tetragonal Al2Fe3Ti (space group P4/mmm, tetragonal) (biaxial ε_∥ = -2.4%, (001) plane) was studied in DFT-PBEsol, where its strain perpendicular to the (001) plane equals 2.298 %.
Within HISS, trigonal AgCu4Ir (space group P3m1, trigonal) ([11-20] axis strained uniaxially by +2%) is found to have an energy relative to the unstrained structure of 1.507 meV per atom and a uniaxial stress (tension positive) of 2.627 GPa.
trigonal Li2Mg2Ca3P4 (space group P-3m1, trigonal) was studied in DFT-PBEsol, where its E_f equals -1.01 eV atom⁻¹.
monoclinic Pb6SSeTe4 (space group Cm, monoclinic) was studied in WC, where its m_e* equals 0.14 m_0.
Within DFT (LDA), hexagonal stannous telluride (SnTe) (space group P63/mmc, hexagonal) is found to have a volume of 30.4 Å³/atom. Experimentally, SnTe (Fm-3m) has a volume of 31.11 Å³/atom (diffraction).
Within DFT (r2SCAN), ilmenite nickel titanium trioxide (space group R-3, rhombohedral) (external pressure of 12 GPa) is found to have a volume of 9.5 Å³/atom. Experimentally, NiTiO3 (R-3) at ambient pressure has a volume of 10.11 Å³/atom (diffraction).
hexagonal AlCu2Ti (space group P63/mmc, hexagonal) was studied in DFT (r2SCAN), where its density of states within about 0.2 eV of the Fermi energy equals 0.401 states/eV per atom.
monoclinic C5H5FBrN (space group P21/m, monoclinic) (external pressure of 6 GPa) was studied in r2SCAN+D4, where its volume equals 9.3 Å³/atom.
tetragonal BiAgNa2S4 (space group P4/n, tetragonal) (P-4 ordering, 33% unlike pairs) was studied in DFT (r2SCAN) (remark: doubtful), where its total energy with respect to the I-4-ordered phase equals 13.85 meV per atom.
Tl2WBr6 (space group Fm-3m) (-2% biaxial strain in the (111) plane) was studied in DFT-PBEsol, where its density of states within about 0.2 eV of the Fermi energy equals 0.950 states/eV per atom, its energy relative to the unstrained structure equals 3.323 meV per atom and its avg. in-plane stress (+ = tension) equals -1.008 GPa.
Within DFT (r2SCAN), monoclinic AuAgSiSSe2 (space group P21, monoclinic) (remark: doubtful: the cells may differ in a second way, such as a distortion that only some of them made, so their differences needn't come from the stated change) is found to have a theoretical energy band gap of 1.83 eV.
hexagonal CoAuO2 (space group P63/mmc, hexagonal) was studied in DFT (LDA) (remark: doubtful: the gap is so narrow that the bands may be crossed or inverted), where its theoretical energy band gap equals 0.05 eV.
Within optB88-vdW, orthorhombic AlCdBr5 (space group Immm, orthorhombic) is found to have a volume of 31.1 Å³/atom.
trigonal ZrWSTe3 (space group P3m1, trigonal) was studied in rev-vdW-DF2 (remark: without LO-TO splitting), where its top zone-centre optical mode equals 268 cm⁻¹.
Within AM05, monoclinic PdPtSi2 (space group P21/m, monoclinic) (biaxial ε_∥ = +3.6%, (010) plane) is found to have a density of states within about 0.2 eV of the Fermi energy of 0.281 states/eV per atom.
Within DFT-PBEsol, Co5Ir (space group P4/mmm) is found to have a density of 12.16 g cm⁻³, a ⟨d_NN⟩ of 2.456 angstrom, a unit-cell edge length a of 2.547 angstrom, a c-axis lattice parameter of 10.25 angstrom and a d_avg (Co site to first-shell neighbours) of 2.511 angstrom.
tetragonal PuNTe (space group P4/nmm, tetragonal) (biaxial ε_∥ = +2%, (001) plane) was studied in DFT (LDA), where its magnetization M equals 1.16 Bohr magnetons per atom.
Within DFT-PBEsol, cubic InRhNbLi (space group F-43m, cubic) (keeping the LiNbRhAl lattice) is found to have a VRH Poisson's ratio of 0.317, a polycrystalline P-wave velocity of 6.093 km/s, a shear sound speed (polycrystalline) of 3.152 km/s and an elastic-constant Debye temperature T_D of 434.5 K.
Within GFN1-xTB (tight binding), MoS2 (space group P-6m2) (at 2 GPa) (remark: doubtful: it relaxed to a cell whose proportions differ from the given one's by over 8%) is found to have a m_e* of 0.82 m_0. In the lab, MoS2 (P63/mmc) shows an electron mass of 0.85 m_e (approximate, electron-doped surface layer, density of order 1e13 cm-2, ARPES).
Within r2SCAN+D3(BJ), orthorhombic elemental chlorine (Cl) (space group Pbca, orthorhombic) is found to have a volume of 27.4 Å³/atom. Experiment gives Cl (Cmce) a volume of 27.53 Å³/atom (22 K, diffraction).
Within DFT (r2SCAN), rhombohedral PbSrCl6 (space group R-3, rhombohedral) is found to have a B_0 of 9 GPa.
rhombohedral dititanium trisulfide (Ti2S3) (space group R-3, rhombohedral) ([11-20] axis strained uniaxially by -1.5%) was studied in DFT (r2SCAN), where its density of states within about 0.2 eV of the Fermi energy equals 0.576 states/eV per atom, its energy relative to the unstrained structure equals 1.745 meV per atom and its uniaxial stress (tension positive) equals -2.213 GPa.
tetragonal Sc2Ba2P2O (space group I4/mmm, tetragonal) was studied in BLYP, where its volume equals 27.7 Å³/atom.
In3Al2P3Sb2 (space group Imm2) (-0.5% uniaxial strain along [100]) was studied in evGW0@r2SCAN, where its theoretical minimum direct band gap equals 1.249 eV.